| Compound | Symmetry | System | Functional | Remark | Result | measured |
|---|---|---|---|---|---|---|
| boron antimonide | Fmm2, No. 42 | - | rev-vdW-DF2 | - | atomic volume 22.9 Å^3/atom | - |
| CuZn5O6 | P3m1, No. 156 | - | AM05 | doubtful | density of states within about 0.4 eV of the Fermi energy 0.252 states/eV per atom; DOS spin polarization near EF -26.94 %; maximum site-projected spin moment 0.276 Bohr magnetons | - |
| hafnium oxide | P42/nmc, No. 137 | 7.5 GPa | GW (G0W0@PBE) | - | calculated minimum direct band gap 6.403 eV | HfO2 (phase not stated) at ambient pressure: smallest direct gap 5.9 eV |
| orthorhombic lanthanum chromite | - | - | r2SCAN | not the ground state; doubtful: it includes the strain energy of another functional's geometry | E_form -3.17 eV atom⁻¹ | formation enthalpy -1536 kJ/mol, or -3.184 eV/atom (298.15 K, from solid-state cell emf measured at 875-1175 K) |
| indium(III) iodide | - | 2D slab | LDA | - | E_vac − E_VBM 6.35 eV | - |
| CdZn5As4 | P-42m, No. 111 | - | PBEsol | - | ρ 5.880 g cm⁻³; mean distance to the closest neighbouring atom 2.532 Å; lattice parameter a 6.006 Å; c lattice constant 5.787 Å; ⟨d⟩ from the As site to its 6 NNs 2.571 Å | - |
| rock-salt gallium phosphide | - | - | PBEsol | without LO-TO splitting | highest-frequency Γ mode without LO–TO splitting 165 1/cm | GaP (F-43m): highest zone-centre phonon 364.2 cm⁻¹ (far-infrared ellipsometry) |
| Sn2SiGeSe8 | - | 2D slab, +4.8% equibiaxial in-plane strain | LDA | - | elastic strain energy 49.47 meV atom⁻¹; mean in-plane stress (σxx + σyy)/2 (negative in compression) 3.836 N/m | - |
| MgSn2ZnO4 | Pm, No. 6 | - | PBEsol | - | calculated minimum direct band gap 1.615 eV | - |
| Pd3Nb2S8 | Pbam, No. 55 | - | r²SCAN+rVV10 | - | hole effective mass (harmonic mean over directions) 0.767 mₑ | - |
| cubic BaZrO3 | Pm-3m | +2.4% uniaxial strain along [111] | LDA | - | elastic strain energy 5.567 meV atom⁻¹; uniaxial stress (+ tensile, − compressive) 5.310 GPa | - |
| CaMnPb2 | I4/mmm, No. 139 | - | PET-OMat-S (machine-learned potential) | not the ground state | E_form -0.04 eV atom⁻¹ | - |
| CoCu3 | Pmmm | - | PBE | - | net spin moment 0.37 Bohr magnetons per atom | - |
| rock-salt lead selenide | - | under biaxial strain of +2% in the (111) plane, other dimensions fixed | GFN1-xTB (tight binding) | - | elastic strain energy 12.89 meV atom⁻¹; mean in-plane normal stress in the tension-positive convention 3.806 GPa | - |
| CdZnO2 | P3m1, No. 156 | - | PBE | - | lowest ω_opt(Γ) (< 0 if imaginary) 68.79 1/cm | - |
| TaNbN | Cm, No. 8 | biaxially strained by +1.5% in the (001) plane | LAK | - | density of states within about 0.2 eV of the Fermi energy 0.321 states/eV per atom | - |
| lithium niobate | C2/m, No. 12 | uniaxial [100] strain of +1.6%, laterally clamped | PBEsol | doubtful | electron effective mass m* 2.43 mₑ | - |
| cubic perovskite SrNbO3 | Pm-3m | -1% uniaxial strain along [001] | PET-OMAD-S (machine-learned potential) | - | atomic volume 12.9 Å^3/atom | unstrained SrNbO3 (Pnma): volume 13.07 Å³/atom (diffraction) |
| CdHgBr4 | P-4m2, No. 115 | biaxially strained by +0.75% in the (001) plane | HSE06@PBE | - | calculated minimum direct band gap 2.766 eV | - |
| WSnSe4 | P3m1, No. 156 | - | PET-OMat-S (machine-learned potential) | doubtful: it includes the strain energy of another functional's geometry | E_form -0.20 eV atom⁻¹ | - |
| SrCaSbI | Pmmm | - | PBEsol | - | ρ 4.539 g cm⁻³; mean distance to the closest neighbouring atom 3.165 Å; lattice parameter a 4.632 Å; b lattice parameter 4.697 Å; c lattice constant 6.330 Å; ⟨d⟩ from the Sb site to its 4 NNs 3.231 Å | - |
| zirconia | Pca21, No. 29 | biaxially strained by -1.5% in the (001) plane | rigid-ion Morse (force field) | - | atomic volume 11.2 Å^3/atom | unstrained ZrO2 (Pca21): volume 11.28 Å³/atom (diffraction) |
| CdZnS2 | P3m1, No. 156 | keeping the CdZnSe2 lattice | PBEsol | - | K0 34 GPa | - |
| TaWSi4 | Cmmm | -1.5% uniaxial strain along [001] | LDA | - | density of states within about 0.2 eV of the Fermi energy 0.239 states/eV per atom | - |